Computed values

compound; space group; system; theory; remark; magnetization M [Bohr magnetons per atom]; measured
LiSrCuF6; P312; -; mBEEF; -; 0.22; -
MoMn5; C2/m; -; PBEsol; -; 0.81; -
rhombohedral MoCu₂Br₆; R3̄; -; LDA; -; 0.22; -
tetragonal MnBaAs; P4/nmm; -; rVV10+SOC; -; 0.62; -
Sr2Mn3As2O2; I-4m2; -; HISS; -; 0.56; -
rhombohedral AuCo₃Ca₂; R3̄m; (101̄0) in-plane biaxial strain of +1%; r²SCAN; -; 0.66; -
triclinic Cr₂MnSe₄; P1̄; -3% equibiaxial strain in (001), other strain components zero; SCAN+rVV10; -; 0.00; -
Sr2Li2CoO2S2; I4/mmm; -0.75% uniaxial strain along [001]; PBEsol; -; 0.21; -
rhombohedral Y₂NiGeO₆; R3̄; -; PBEsol+SOC; -; 0.20; -
trigonal MnLaSbO₆; P312; (101̄0) in-plane biaxial strain of -3%; HSE06; -; 0.33; -
monoclinic Co₂IrLa; C2/m; -; WC; -; 0.49; -
Ni2CuZn; C2/m; -; LDA (VWN); -; 0.00; -
monoclinic ZrVS₃Se; Cm; -; optPBE-vdW; -; 0.17; -
orthorhombic SnTiCu₂O₆; Pmm2; -; HSEsol; not the ground state; 0.20; -
tetragonal CoMoNb₂; P4/mmm; uniaxial [001] strain of +3.6%; HSE06; -; 0.37; -
L10 iron platinum; -; -; HSE06; -; 1.87; net moment 1.7 μB/atom
tetragonal AlCr₅; P4/mmm; -; LAK; doubtful; 0.49; -
triclinic InMnAgTe₃; P1; (100) in-plane biaxial strain of -1.5%; HSE06; -; 0.00; -
CoRuAu2; I-4m2; on the lattice of RuRhAu2; PBEsol; -; 0.83; -
tetragonal GaCo₂LiSe₄; I4̄2m; -; HSE06; -; 0.00; -
hexagonal vanadium diselenide; P6₃/mmc; same cell size and shape as VS₂; rVV10; -; 0.26; -
GdPd2In; Fm-3m; +2% biaxial strain in the (001) plane, other dimensions held; WC; -; 1.79; -
tetragonal Cu₃V; I4/mmm; same cell size and shape as VNi₃; r²SCAN; -; 0.49; -
tetragonal CuGdOSe; P4/nmm; uniaxial [100] strain of +2.25%; r²SCAN; -; 1.75; -
tetragonal FeSr₂O₂F₂; I4/mmm; [110] axis strained by -3.6%, remaining dimensions unchanged; HSE06; -; 0.57; -
cubic RhIrMnHf; F4̄3m; -; r²SCAN; -; 1.25; -
orthorhombic Co₂ZnMg₂O₅; Imm2; -; r²SCAN; -; 0.60; -
Co4Mn3Fe; Im-3m; -; LDA; -; 2.04; -
trigonal VZrS₃Te; P3m1; -; rVV10; -; 0.19; -
NiZrF6; R-3; -; PBEsol+U; -; 0.25; -
rhombohedral RuLaBa₂O₆; R3̄; uniaxial [112̄0] strain of +1%; r²SCAN; not the ground state; 0.30; -
quaternary Heusler SnNiCoMn; F4̄3m; +1% equibiaxial strain in (001), other strain components zero; LDA; -; 1.18; unstrained SnNiCoMn (F-43m): saturation moment per atom 1.2 μB (5 K, magnetisation isotherm to 50 kOe)